Relaxed structures from a DFT study of interstitial W in Sb2S3 (Pnma)

They can include metastable forms and reference structures, such as a clean host or a free molecule. Learned potentials proposed many of the starting structures, and made any amorphous part.

A periodic cell (S36Sb24W, charge -1, atomic moments summing to 0.8 μB), relaxed in r2SCAN+rVV10 with forces of up to 0.18 eV/Å left:
61
Lattice="0 0 -11.2231 0 -11.4668 0 -11.522 0 0" pbc="T T T"
Sb -9.635 -6.792 -10.992
Sb -5.581 -6.768 -10.612
Sb -1.871 -6.869 -10.441
S -9.699 -1.579 -10.079
S -1.943 -1.363 -10.078
W -8.207 -8.842 -10.032
S -5.773 -1.408 -10.04
S -5.748 -9.091 -9.676
S -2.021 -9.211 -9.637
S -10.007 -9.761 -9.146
S -7.6 -6.425 -8.957
S -0.007 -6.342 -8.833
S -3.798 -6.182 -8.75
Sb -7.707 -2.585 -8.794
Sb -0.127 -2.601 -8.781
Sb -3.837 -2.485 -8.789
Sb -7.596 -8.352 -7.351
Sb -0.025 -8.324 -7.259
S -0.042 -0.574 -7.29
S -7.701 -0.543 -7.322
S -3.835 -0.486 -7.266
Sb -3.853 -8.075 -6.955
S -9.612 -3.429 -6.54
S -5.758 -3.406 -6.514
S -1.923 -3.405 -6.485
S -9.574 -7.256 -6.185
S -1.881 -7.039 -5.853
S -5.407 -6.859 -5.557
Sb -9.602 -1.132 -5.595
Sb -5.731 -1.144 -5.502
Sb -1.926 -1.147 -5.486
Sb -3.896 -4.563 -4.737
Sb -7.692 -4.518 -4.729
Sb -0.048 -4.528 -4.748
S -7.715 -9.953 -4.626
S -0.011 -9.97 -4.648
S -3.904 -9.922 -4.572
S -0.005 -2.261 -3.776
S -7.7 -2.237 -3.806
S -3.873 -2.165 -3.773
Sb -9.602 -8.892 -3.373
Sb -1.955 -8.834 -3.404
Sb -5.835 -8.726 -3.328
S -1.927 -5.157 -2.98
S -9.605 -5.135 -3.01
S -5.762 -5.058 -2.96
S -9.74 -11.016 -1.976
S -5.91 -10.905 -1.902
S -1.994 -10.926 -1.92
Sb -9.582 -3.087 -1.455
Sb -1.916 -3.074 -1.545
Sb -5.732 -2.992 -1.467
S -3.872 -8.035 -1.204
S 0 -8.067 -1.062
S -7.699 -7.856 -1.095
Sb -7.904 -11.189 -0.278
S -0.045 -4.188 -0.27
Sb -4.036 -10.283 -0.182
S -7.614 -4.158 -0.237
S -3.83 -4.146 -0.235
Sb -0.234 -10.371 -0.092

A periodic cell (S36Sb24W, charge +1, atomic moments summing to 0.8 μB), relaxed in r2SCAN+rVV10 with forces of up to 0.43 eV/Å left:
61
Lattice="0 0 -11.2231 0 -11.4668 0 -11.522 0 0" pbc="T T T"
Sb -7.923 -10.342 -11.211
Sb -2.017 -6.91 -10.811
Sb -5.792 -6.853 -10.521
Sb -3.945 -10.63 -10.359
Sb -9.685 -6.867 -10.446
S -1.897 -1.47 -10.095
S -9.572 -1.429 -10.114
S -5.761 -1.542 -10.043
S -9.608 -9.211 -9.559
S -2.016 -9.137 -9.634
S -5.757 -9.114 -9.401
S -0.016 -6.285 -8.815
S -3.809 -6.217 -8.83
Sb -11.482 -2.555 -8.839
Sb -7.706 -2.593 -8.817
Sb -3.807 -2.581 -8.755
S -7.683 -6.294 -8.742
Sb -3.859 -8.19 -7.336
S -11.496 -0.539 -7.321
S -7.646 -0.542 -7.311
Sb -11.451 -8.248 -7.2
S -3.799 -0.544 -7.248
Sb -7.654 -8.28 -7.128
S -9.573 -3.439 -6.543
S -5.706 -3.426 -6.534
S -1.87 -3.436 -6.519
S -1.846 -7.158 -5.977
S -9.575 -7.096 -5.952
S -5.721 -7.097 -6.04
Sb -9.573 -1.164 -5.578
Sb -5.76 -1.168 -5.534
Sb -1.875 -1.169 -5.525
Sb -7.649 -4.551 -4.797
Sb -11.47 -4.539 -4.773
Sb -3.79 -4.538 -4.776
S -11.362 -9.999 -4.711
S -7.618 -9.922 -4.488
S -3.794 -9.891 -4.344
S -11.467 -2.279 -3.783
S -7.648 -2.295 -3.813
S -3.802 -2.287 -3.766
Sb -1.72 -8.754 -3.55
Sb -9.561 -8.877 -3.359
Sb -5.908 -8.457 -3.176
S -5.731 -5.161 -3.052
S -9.538 -5.21 -3.037
S -1.862 -5.179 -3.032
S -1.912 -10.864 -1.978
W -4.241 -10.2 -1.864
S -9.669 -10.937 -1.793
S -5.998 -0.026 -1.796
Sb -9.539 -3.196 -1.51
Sb -5.716 -3.189 -1.496
Sb -1.852 -3.15 -1.511
S -3.874 -7.905 -1.24
S -7.618 -8.116 -1.062
S -0.005 -8.019 -1.032
S -11.449 -4.289 -0.26
S -3.761 -4.264 -0.254
S -7.632 -4.31 -0.233
Sb -0.141 -10.316 -0.114

A periodic cell (S36Sb24W, charge +1, atomic moments summing to 0.8 μB), relaxed in r2SCAN+rVV10 with forces of up to 0.14 eV/Å left:
61
Lattice="0 0 -11.2231 0 -11.4668 0 -11.522 0 0" pbc="T T T"
Sb -7.629 -10.214 -11.16
Sb -1.664 -6.628 -10.611
Sb -5.481 -6.911 -10.427
Sb -9.427 -6.783 -10.41
S -1.998 -1.555 -10.276
S -9.689 -1.407 -10.23
S -5.814 -1.425 -10.208
S -5.732 -9.226 -9.563
S -9.525 -9.094 -9.542
S -1.947 -9.858 -9.064
Sb -3.916 -2.589 -8.954
Sb -0.058 -2.636 -9.034
Sb -7.753 -2.506 -8.944
S -7.566 -6.211 -8.701
S -0.013 -6.115 -8.687
S -3.703 -6.409 -8.566
W -1.594 -7.91 -8.219
S -0.093 -0.636 -7.454
S -3.894 -0.562 -7.434
S -7.751 -0.479 -7.438
Sb -7.652 -8.173 -7.093
Sb -10.884 -9.146 -6.97
Sb -4.053 -8.418 -6.718
S -9.658 -3.43 -6.676
S -5.817 -3.415 -6.67
S -1.982 -3.464 -6.644
S -9.617 -7.175 -5.991
S -2.104 -7.163 -5.909
S -5.928 -7.025 -5.694
Sb -9.67 -1.161 -5.714
Sb -5.841 -1.161 -5.683
Sb -2.01 -1.191 -5.68
Sb -7.706 -4.524 -4.877
Sb -3.867 -4.525 -4.899
Sb -0.016 -4.541 -4.892
S -0.05 -9.928 -4.589
S -3.877 -9.959 -4.481
S -7.686 -9.973 -4.438
S -7.721 -2.219 -3.968
S -0.05 -2.276 -3.922
S -3.904 -2.245 -3.917
Sb -9.58 -8.79 -3.29
Sb -1.958 -8.786 -3.266
Sb -5.838 -8.78 -3.191
S -1.959 -5.184 -3.147
S -9.61 -5.129 -3.138
S -5.83 -5.14 -3.116
S -1.887 -10.88 -1.85
S -9.672 -10.857 -1.817
S -5.732 -10.91 -1.787
Sb -9.568 -3.074 -1.637
Sb -5.791 -3.145 -1.587
Sb -1.95 -3.143 -1.643
S -7.664 -7.972 -1.038
S -0.015 -7.922 -0.963
S -3.724 -8.016 -0.925
S -3.887 -4.281 -0.375
S -11.469 -4.195 -0.44
S -7.711 -4.243 -0.328
Sb -11.458 -10.264 -0.126
Sb -3.891 -10.345 -0.103

A periodic cell (S36Sb24W, charge +1, atomic moments summing to 0.8 μB), relaxed in r2SCAN+rVV10 with forces of up to 0.17 eV/Å left:
61
Lattice="0 0 -11.2231 0 -11.4668 0 -11.522 0 0" pbc="T T T"
Sb -9.596 -6.873 -10.491
Sb -5.766 -6.923 -10.549
Sb -1.909 -6.899 -10.477
S -5.74 -1.461 -10.322
S -9.493 -1.473 -10.234
S -1.924 -1.468 -10.092
S -5.76 -9.161 -9.51
S -1.928 -9.189 -9.535
S -9.589 -9.12 -9.419
Sb -7.596 -2.622 -9.102
Sb -3.857 -2.57 -8.864
S -3.815 -6.258 -8.759
S -7.671 -6.233 -8.757
Sb -11.364 -2.51 -8.803
S -0.032 -6.238 -8.736
S -7.612 -0.555 -7.517
S -3.935 -0.47 -7.508
S -11.355 -0.434 -7.51
Sb -11.476 -8.31 -7.289
Sb -7.746 -8.296 -7.343
Sb -3.826 -8.316 -7.322
S -2.029 -3.451 -6.657
S -9.54 -3.387 -6.658
S -5.423 -3.429 -6.229
S -9.604 -7.189 -6.005
S -5.721 -7.174 -6.034
S -1.888 -7.248 -5.968
Sb -5.857 -1.002 -5.798
Sb -9.677 -1.073 -5.691
Sb -2.123 -1.192 -5.614
Sb -11.379 -4.419 -5.035
Sb -7.62 -4.534 -4.718
W -3.581 -3.341 -4.664
S -11.51 -10.045 -4.631
S -7.713 -10.031 -4.637
S -3.847 -10.027 -4.585
Sb -3.944 -6.053 -4.327
S -11.463 -2.156 -4.042
S -7.667 -2.266 -3.807
Sb -9.62 -8.918 -3.396
Sb -1.934 -8.843 -3.447
Sb -5.803 -8.969 -3.338
S -2.018 -4.608 -3.335
S -9.668 -5.16 -3.155
S -4.089 -1.849 -3.124
S -5.973 -5.384 -2.863
S -9.595 -10.936 -1.833
S -5.843 -10.932 -1.767
S -1.898 -10.889 -1.822
Sb -9.654 -3.143 -1.583
Sb -5.79 -3.175 -1.507
Sb -1.903 -2.905 -1.195
S -3.873 -8.037 -1.06
S -11.486 -7.999 -1.042
S -7.702 -7.996 -1.008
S -7.86 -4.317 -0.257
S -3.769 -4.292 -0.317
S -0.029 -4.29 -0.303
Sb -7.716 -10.281 -0.065
Sb -3.835 -10.278 -0.061
Sb -0.022 -10.274 -0.14

A periodic cell (S72Sb48W, charge +5, atomic moments summing to 0.8 μB), relaxed in r2SCAN+rVV10:
121
Lattice="0 11.4668 -11.2231 0 -11.4668 -11.2231 -11.522 0 -11.2231" pbc="T T T"
S -11.37 -0.663 -29.776
Sb -11.463 3.133 -29.63
Sb -9.498 -1.303 -28.143
S -11.509 1.41 -27.044
S -7.697 1.387 -26.99
S -11.423 -2.351 -26.305
S -7.667 -2.295 -25.924
Sb -9.607 2.595 -25.856
S -9.555 6.25 -25.555
S -9.661 -5.292 -25.136
S -5.737 0.5 -24.252
S -9.625 0.526 -24.245
Sb -9.642 -3.092 -23.736
Sb -5.698 -3.095 -23.723
S -7.666 3.447 -23.492
S -11.467 7.177 -22.771
S -7.648 7.222 -22.807
Sb -3.81 1.081 -22.634
Sb -7.732 1.174 -22.551
Sb -11.481 -10.325 -22.539
S -7.674 -4.181 -22.541
Sb -5.606 4.549 -21.856
Sb -9.801 4.551 -21.901
Sb -9.579 -6.906 -21.703
S -9.59 10.051 -21.469
S -1.835 -1.43 -21.356
S -9.657 -1.422 -21.306
S -5.678 -1.445 -21.323
S -9.587 -9.209 -20.754
S -9.61 2.336 -20.773
S -5.806 2.365 -20.623
S -1.97 2.366 -20.536
Sb -7.642 8.921 -20.367
Sb -11.453 8.848 -20.232
Sb -3.761 -2.543 -20.074
Sb -7.67 -2.502 -20.014
S -11.499 5.278 -19.958
S -7.734 5.29 -19.982
S -3.81 5.297 -19.992
S -11.429 -6.269 -19.902
S -7.704 -6.286 -19.912
S -3.946 -6.283 -19.884
Sb -7.558 3.052 -18.776
Sb -3.68 3.206 -18.662
S -7.638 10.853 -18.657
S -3.724 -0.528 -18.554
S -7.654 -0.43 -18.574
Sb -7.685 -8.313 -18.388
S -9.447 7.821 -17.954
S -9.602 -3.385 -17.854
S -5.727 -3.396 -17.852
S -1.81 -3.518 -17.768
S -5.903 7.742 -17.78
W -7.761 6.074 -17.737
S -5.96 4.44 -17.323
S -1.978 -7.281 -17.221
S -1.852 4.246 -17.195
S -9.568 -7.197 -17.103
S -5.811 -7.193 -17.104
S -9.304 4.62 -17.033
Sb -5.828 10.129 -16.878
Sb -1.817 -1.224 -16.777
Sb -9.633 -1.129 -16.836
Sb -5.688 -1.127 -16.844
Sb -11.471 -4.575 -16.084
Sb -3.868 -4.575 -16.121
Sb -7.668 -4.537 -16.086
Sb -0.062 -4.595 -16.038
Sb -3.726 6.823 -16.003
S -3.88 1.499 -15.856
S -3.868 -10.067 -15.84
S -11.501 1.497 -15.802
S -7.685 1.528 -15.757
S -11.51 -2.303 -15.099
S -7.666 -2.271 -15.092
S -3.804 -2.313 -15.115
Sb -7.66 6.825 -15.132
S -3.902 9.077 -15.053
Sb -1.923 -8.881 -14.695
Sb -1.944 2.569 -14.672
Sb -5.777 -8.914 -14.59
Sb -5.774 2.576 -14.515
S -5.757 -5.214 -14.353
Sb -9.613 2.542 -14.418
S -1.905 -5.247 -14.342
S -1.85 6.225 -14.291
S -5.674 6.153 -13.914
S -1.962 -10.926 -13.067
S -1.911 0.538 -13.077
S -9.643 0.495 -12.989
S -5.711 0.534 -13.029
Sb -9.568 -3.162 -12.87
Sb -5.746 -3.162 -12.885
Sb -1.91 -3.212 -12.785
Sb -1.884 8.272 -12.761
S -7.681 3.401 -12.255
S -3.846 -8.009 -12.173
S -0.039 -8.033 -12.209
S -0.066 3.468 -12.22
S -3.785 3.469 -12.146
S -3.845 -4.308 -11.582
S -0.089 -4.288 -11.398
Sb -3.88 1.125 -11.371
Sb -0.001 1.126 -11.371
S -3.713 7.162 -11.407
Sb -7.668 1.203 -11.132
Sb -1.797 -6.853 -10.398
Sb -5.807 4.566 -10.445
Sb -2.081 4.62 -10.402
S -5.704 -1.396 -10.271
S -1.984 -1.433 -10.135
S -5.795 2.264 -9.515
S -1.869 2.356 -9.281
Sb -3.868 -2.609 -9.013
Sb -0.049 -2.529 -8.839
Sb -0.178 3.139 -7.525
S -3.963 -0.693 -7.307
S -0.102 -0.519 -7.311
Sb -3.936 3.104 -7.147
S -1.996 -3.537 -6.521
Sb -1.995 -1.244 -5.534

A periodic cell (S36Sb24W, charge +5, atomic moments summing to 0.7 μB), relaxed in r2SCAN+rVV10 with forces of up to 0.23 eV/Å left:
61
Lattice="0 0 -11.2231 0 -11.4668 0 -11.522 0 0" pbc="T T T"
Sb -7.714 -10.228 -10.988
Sb -1.947 -6.75 -10.478
Sb -9.614 -6.935 -10.408
Sb -5.795 -6.937 -10.425
S -1.949 -1.614 -10.352
S -9.629 -1.604 -10.105
S -5.728 -1.625 -10.139
S -9.627 -9.195 -9.389
S -5.773 -9.201 -9.41
Sb -11.46 -3.079 -9.283
Sb -3.895 -3.105 -9.31
S -1.914 -8.985 -9.044
W -1.917 -11.241 -8.914
Sb -7.668 -2.732 -8.858
S -7.697 -6.241 -8.67
S -3.87 -6.186 -8.688
S 0.001 -6.172 -8.67
S -0.234 -0.289 -7.589
S -3.62 -0.239 -7.612
S -7.653 -0.554 -7.44
Sb -7.688 -8.234 -7.143
Sb -11.464 -8.173 -6.974
Sb -3.893 -8.189 -6.967
S -9.673 -3.392 -6.689
S -5.654 -3.416 -6.67
S -1.912 -3.457 -6.581
S -9.524 -7.093 -5.774
S -5.824 -7.102 -5.787
S -1.923 -7.096 -5.784
Sb -9.445 -1.165 -5.675
Sb -5.871 -1.193 -5.666
Sb -1.895 -1.278 -5.466
Sb -11.479 -4.554 -4.934
Sb -7.65 -4.588 -4.867
Sb -3.805 -4.569 -4.925
S -3.886 -9.97 -4.563
S -0.034 -9.958 -4.574
S -7.714 -10.069 -4.452
S -7.662 -2.107 -4.065
S -0.022 -2.256 -3.865
S -3.779 -2.286 -3.829
Sb -1.954 -8.876 -3.31
Sb -9.633 -8.917 -3.241
Sb -5.803 -8.916 -3.245
S -1.883 -5.212 -3.13
S -9.536 -5.05 -3.132
S -5.803 -5.09 -3.131
Sb -1.904 -3.081 -1.948
S -1.939 -10.998 -1.816
S -9.67 -10.982 -1.712
S -5.733 -10.973 -1.697
Sb -9.493 -3.108 -1.469
Sb -5.839 -3.131 -1.504
S -7.706 -8.066 -0.926
S -3.777 -8.022 -0.882
S -0.097 -8.035 -0.886
S -11.429 -4.301 -0.363
S -3.853 -4.3 -0.393
S -7.66 -4.346 -0.258
Sb -0.006 -10.357 -0.15
Sb -3.897 -10.341 -0.124

A periodic cell (S72Sb48W, charge +5, atomic moments summing to 0.7 μB), relaxed in r2SCAN+rVV10:
121
Lattice="0 11.4668 -11.2231 0 -11.4668 -11.2231 -11.522 0 -11.2231" pbc="T T T"
Sb -11.474 3.258 -29.499
Sb -9.417 -1.236 -28.01
S -7.666 1.418 -26.979
S -11.517 1.462 -26.985
S -7.749 -2.208 -26.391
Sb -9.603 2.529 -25.683
S -9.631 -5.17 -25.584
S -9.602 0.504 -24.182
S -5.713 0.495 -24.242
Sb -9.65 -3.215 -23.961
Sb -5.919 -3.162 -23.997
S -11.507 3.437 -23.44
S -7.642 3.408 -23.44
S -11.318 7.191 -22.782
S -7.774 -4.333 -22.719
S -7.563 7.14 -22.716
Sb -11.465 -10.35 -22.64
Sb -3.92 1.136 -22.606
Sb -7.728 1.189 -22.386
Sb -9.553 4.537 -21.721
Sb -5.729 4.529 -21.657
Sb -9.621 -6.938 -21.648
S -1.904 -1.611 -21.586
S -9.626 -1.493 -21.392
S -5.795 -1.531 -21.354
S -9.531 9.939 -21.357
S -9.629 -9.215 -20.693
S -5.713 2.249 -20.705
S -9.563 2.272 -20.698
Sb -3.954 -3.02 -20.598
Sb -11.358 8.442 -20.581
S -1.917 2.443 -20.339
Sb -7.739 -2.642 -20.101
W -1.908 0.198 -20.118
Sb -7.586 8.829 -20.113
S -3.873 -6.236 -19.975
S -11.482 5.239 -19.974
S -7.701 -6.254 -19.934
S -11.521 -6.221 -19.902
S -7.648 5.208 -19.937
S -3.832 5.249 -19.907
S -3.624 -0.271 -18.862
S -0.188 -0.269 -18.863
S -7.746 -0.529 -18.641
S -7.586 10.938 -18.643
Sb -7.696 -8.248 -18.405
Sb -11.504 3.233 -18.418
Sb -7.646 3.222 -18.396
Sb -3.867 3.264 -18.281
S -5.71 -3.406 -17.919
S -9.623 8.065 -17.924
S -9.647 -3.422 -17.806
S -1.905 -3.442 -17.837
S -5.683 8.047 -17.801
S -1.912 -7.139 -17.159
S -5.769 -7.172 -17.122
S -9.551 -7.097 -17.077
S -9.573 4.296 -17.122
S -1.914 4.336 -17.053
S -5.796 4.374 -17.073
Sb -9.635 -1.079 -17.014
Sb -5.696 10.394 -17.014
Sb -5.91 -1.239 -16.784
Sb -1.902 -1.316 -16.62
Sb -3.768 -4.583 -16.167
Sb -0.034 -4.581 -16.163
Sb -11.464 -4.578 -16.106
Sb -7.587 -4.582 -16.085
Sb -7.736 6.895 -16.078
Sb -3.862 6.895 -16.118
S -3.829 -10.001 -15.851
S -11.52 1.471 -15.862
S -7.689 1.416 -15.755
S -3.839 1.462 -15.762
S -7.582 -2.214 -15.176
S -3.806 -2.278 -15.133
S 0.001 -2.278 -15.131
S -3.809 9.14 -14.991
Sb -5.756 -8.914 -14.58
Sb -1.917 -8.919 -14.582
Sb -9.605 2.553 -14.586
Sb -5.756 2.526 -14.463
Sb -1.919 2.559 -14.514
S -5.701 -5.17 -14.361
S -1.903 -5.199 -14.386
S -9.471 -5.145 -14.328
S -1.9 6.234 -14.3
S -5.864 6.322 -14.329
Sb -1.908 8.479 -13.345
S -1.909 -10.994 -13.09
S -9.636 0.495 -13.02
S -5.752 0.504 -12.96
S -1.916 0.514 -12.995
Sb -9.424 -3.163 -12.768
Sb -1.909 -3.196 -12.806
Sb -5.692 -3.212 -12.739
S -3.745 -8.031 -12.166
S -0.084 -8.033 -12.159
S -7.712 3.41 -12.213
S -3.847 3.437 -12.217
S -4.014 7.194 -11.571
S -3.77 -4.351 -11.532
S -0.047 -4.351 -11.531
Sb -3.826 1.15 -11.262
Sb -0.018 1.157 -11.244
Sb -7.644 1.197 -11.144
Sb -1.909 -6.726 -10.458
Sb -5.806 4.535 -10.5
Sb -1.92 4.544 -10.517
S -5.702 -1.492 -10.175
S -1.904 -1.466 -10.218
S -5.793 2.273 -9.475
S -1.911 2.326 -9.472
Sb -3.787 -2.609 -8.965
Sb -0.016 -2.611 -8.968
S -3.774 -0.518 -7.462
S -0.042 -0.521 -7.461
Sb -3.838 3.232 -7.188
S -1.908 -3.467 -6.544
Sb -1.902 -1.131 -5.715
S -0.007 -2.326 -3.771

A periodic cell (S36Sb24W, charge +5, atomic moments summing to 0.8 μB), relaxed in r2SCAN+rVV10 with forces of up to 0.31 eV/Å left:
61
Lattice="0 0 -11.2231 0 -11.4668 0 -11.522 0 0" pbc="T T T"
Sb -11.393 -10.254 -11.189
Sb -3.815 -10.095 -11.05
Sb -1.858 -6.876 -10.567
Sb -5.708 -6.853 -10.526
Sb -9.569 -6.84 -10.456
S -5.826 -1.456 -10.173
S -1.984 -1.491 -10.213
S -9.682 -1.375 -10.035
S -9.535 -9.33 -9.66
S -5.675 -9.18 -9.496
S -1.934 -9.163 -9.485
Sb -3.909 -2.589 -8.961
Sb -7.733 -2.555 -8.866
Sb -0.079 -2.554 -8.881
S -11.432 -6.338 -8.75
S -3.823 -6.2 -8.768
S -7.684 -6.359 -8.743
Sb -3.883 -8.274 -7.459
S -3.877 -0.501 -7.459
S -7.71 -0.501 -7.324
S -0.174 -0.496 -7.292
Sb -11.385 -8.314 -7.107
Sb -7.683 -8.301 -7.053
S -5.725 -3.459 -6.516
S -2.06 -3.503 -6.508
S -9.647 -3.404 -6.548
S -1.829 -7.142 -5.999
S -5.725 -7.196 -5.942
S -9.552 -7.093 -5.883
Sb -2.01 -1.194 -5.811
Sb -5.888 -1.141 -5.764
Sb -9.66 -1.235 -5.398
Sb -3.852 -4.701 -4.811
Sb -11.498 -4.531 -4.802
Sb -7.682 -4.522 -4.822
S -3.836 -9.829 -4.729
S -0.008 -9.856 -4.572
S -7.716 -9.904 -4.511
S -7.707 -2.225 -3.852
S -0.066 -2.261 -3.818
Sb -1.861 -8.441 -3.714
S -4.061 -2.467 -3.476
Sb -5.863 -8.676 -3.352
W -3.577 -0.236 -3.389
Sb -9.612 -8.761 -3.249
S -1.916 -5.261 -3.061
S -9.616 -5.171 -3.061
S -5.83 -5.227 -3.04
S -5.376 -11.049 -2.147
S -1.976 -11.183 -2.017
S -9.638 -10.919 -1.807
Sb -9.641 -3.196 -1.521
Sb -1.913 -3.278 -1.396
Sb -5.861 -3.236 -1.41
S -7.544 -8.119 -1.131
S -3.796 -7.952 -1.007
S -0.053 -8.047 -1.048
S -11.482 -4.344 -0.177
S -7.799 -4.334 -0.17
S -3.894 -4.345 -0.208
Sb -7.816 -10.325 -0.077

A periodic cell (S72Sb48W, charge +5, atomic moments summing to 0.8 μB), relaxed in r2SCAN+rVV10:
121
Lattice="0 11.4668 -11.2231 0 -11.4668 -11.2231 -11.522 0 -11.2231" pbc="T T T"
Sb -9.672 -1.164 -28.034
Sb -11.475 -4.502 -27.352
S -7.764 1.517 -26.964
S -7.646 -2.21 -26.368
S -11.491 -2.239 -26.334
Sb -9.704 2.625 -25.769
S -9.568 -5.179 -25.561
S -9.589 6.251 -25.539
S -5.333 0.381 -24.699
S -9.738 0.52 -24.279
Sb -9.594 -3.218 -24.002
Sb -5.826 -3.23 -23.895
S -7.553 3.293 -23.71
S -7.764 -4.353 -22.663
S -11.515 -4.269 -22.729
S -11.461 7.099 -22.692
S -7.678 7.201 -22.746
Sb -7.875 1.136 -22.544
Sb -11.31 -10.203 -22.354
Sb -3.817 1.372 -22.312
Sb -5.653 4.595 -21.763
Sb -9.61 -6.867 -21.689
Sb -9.538 4.575 -21.676
S -1.919 -1.469 -21.412
S -5.767 -1.445 -21.397
S -9.583 10.057 -21.379
S -9.631 -1.383 -21.331
S -9.443 2.184 -20.867
S -9.644 -9.226 -20.759
S -5.702 2.249 -20.838
S -1.94 2.296 -20.768
Sb -3.839 -2.553 -20.159
Sb -7.666 8.915 -20.203
Sb -7.675 -2.51 -20.068
Sb -11.519 8.937 -20.098
S -11.332 5.138 -19.978
S -7.599 5.144 -19.99
S -3.836 5.199 -20.02
S -7.789 -6.293 -19.912
S -3.813 -6.172 -19.93
S -7.688 -0.5 -18.557
S -3.852 -0.508 -18.635
S -0.03 -0.492 -18.615
S -7.639 10.98 -18.64
Sb -11.311 3.148 -18.408
Sb -3.827 3.194 -18.416
Sb -0.025 3.213 -18.357
Sb -7.759 -8.296 -18.338
Sb -7.577 3.197 -18.332
S -1.912 -3.434 -17.851
S -9.574 8.078 -17.859
S -9.634 -3.425 -17.82
S -5.765 -3.437 -17.834
S -5.672 8.035 -17.795
S -5.831 -7.251 -17.203
S -1.969 4.348 -17.167
S -9.686 -7.138 -17.1
S -9.453 4.333 -17.133
S -5.688 4.359 -17.145
Sb -5.895 10.32 -16.979
Sb -1.945 -1.151 -16.889
Sb -5.744 -1.141 -16.894
Sb -9.576 -1.233 -16.707
Sb -7.673 -4.566 -16.115
Sb -3.837 -4.545 -16.114
Sb -7.63 6.95 -16.066
S -3.691 -9.797 -15.971
Sb -11.479 -4.562 -16.022
Sb -3.784 6.767 -16.026
S -7.622 1.507 -15.788
S -3.84 1.466 -15.835
S -0.08 1.477 -15.815
S -11.387 1.561 -15.778
S -7.705 -2.293 -15.096
S -3.83 -2.316 -15.091
Sb -1.718 -8.413 -15.043
S -3.993 9.002 -14.724
W -3.486 11.242 -14.662
Sb -5.907 -8.719 -14.566
Sb -5.713 2.608 -14.565
Sb -1.96 2.599 -14.569
Sb -9.489 2.676 -14.5
S -5.778 -5.215 -14.355
S -1.865 -5.205 -14.366
S -5.789 6.243 -14.285
S -1.899 6.181 -14.278
S -1.937 -11.267 -13.237
S -5.689 0.545 -13.054
S -1.988 0.541 -13.034
S -9.499 0.565 -13.028
Sb -9.618 -3.203 -12.79
Sb -5.764 -3.193 -12.83
Sb -1.925 -3.187 -12.833
Sb -1.892 8.171 -12.67
S -3.778 -7.976 -12.301
S -0.001 -8.043 -12.284
S -0.048 3.436 -12.218
S -7.591 3.452 -12.177
S -3.844 3.495 -12.144
S -3.838 -4.29 -11.569
S -3.882 7.135 -11.457
Sb -7.606 1.104 -11.406
Sb -0.087 1.123 -11.338
Sb -3.808 1.178 -11.25
Sb -1.88 -6.86 -10.562
Sb -1.903 4.536 -10.556
Sb -5.796 4.636 -10.446
S -1.914 -1.459 -10.269
S -5.748 -1.44 -10.234
S -1.921 2.323 -9.43
S -5.726 2.375 -9.339
Sb -3.842 -2.555 -9.007
Sb -0.017 -2.553 -8.987
S -0.021 -6.278 -8.747
Sb -3.963 3.136 -7.586
S -3.819 -0.486 -7.515
S -0.114 -0.497 -7.345
S -2.019 -3.5 -6.563
S -1.649 4.33 -6.004
Sb -1.964 -1.19 -5.878
S -0.04 -2.282 -3.862

A periodic cell (S36Sb24W, charge +4, atomic moments summing to 1.3 μB), relaxed in r2SCAN+rVV10 with forces of up to 0.15 eV/Å left:
61
Lattice="0 0 -11.2231 0 -11.4668 0 -11.522 0 0" pbc="T T T"
Sb -11.446 -10.293 -11.176
Sb -3.957 -10.298 -11.159
Sb -9.584 -6.979 -10.465
Sb -5.764 -6.95 -10.469
Sb -1.906 -6.973 -10.501
S -1.681 -1.639 -10.168
S -9.543 -1.415 -10.209
S -5.809 -1.503 -10.146
S -9.634 -9.308 -9.566
S -5.746 -9.283 -9.578
S -1.922 -9.188 -9.454
Sb -11.242 -3.048 -9.457
Sb -4.33 -3.296 -9.136
Sb -7.701 -2.595 -8.966
S -7.677 -6.364 -8.766
S -11.483 -6.284 -8.776
S -3.874 -6.286 -8.766
W -2.047 -1.531 -7.879
S -3.861 -0.301 -7.535
S -7.679 -0.553 -7.351
S -0.197 -0.421 -7.361
Sb -11.517 -8.28 -7.172
Sb -3.816 -8.287 -7.108
Sb -7.666 -8.302 -7.038
S -1.971 -3.452 -6.715
S -5.695 -3.401 -6.563
S -9.637 -3.429 -6.531
S -9.582 -7.139 -5.909
S -5.748 -7.131 -5.896
S -1.892 -7.118 -5.94
Sb -5.776 -1.098 -5.69
Sb -9.511 -1.171 -5.56
Sb -7.707 -4.557 -4.9
Sb -11.507 -4.498 -4.923
Sb -3.878 -4.535 -4.821
S -3.827 -9.923 -4.651
S -7.699 -10.006 -4.559
S -0.073 -9.955 -4.647
Sb -1.889 -0.567 -4.444
S -7.675 -2.22 -3.918
S -3.806 -2.289 -3.67
S 0 -2.262 -3.732
Sb -1.934 -8.809 -3.255
Sb -9.598 -8.937 -3.223
Sb -5.797 -8.93 -3.211
S -9.613 -5.146 -3.165
S -1.911 -5.225 -3.062
S -5.769 -5.135 -3.099
S -1.939 -11.093 -2.061
S -9.636 -11.016 -1.811
S -5.729 -11.023 -1.802
Sb -1.943 -3.184 -1.722
Sb -9.47 -3.126 -1.654
Sb -5.816 -3.121 -1.535
S -7.694 -8.127 -1.147
S -3.811 -8.111 -1.057
S -0.042 -8.095 -1.071
S -11.384 -4.348 -0.42
S -7.673 -4.33 -0.312
S -3.884 -4.274 -0.302
Sb -7.686 -10.387 -0.132
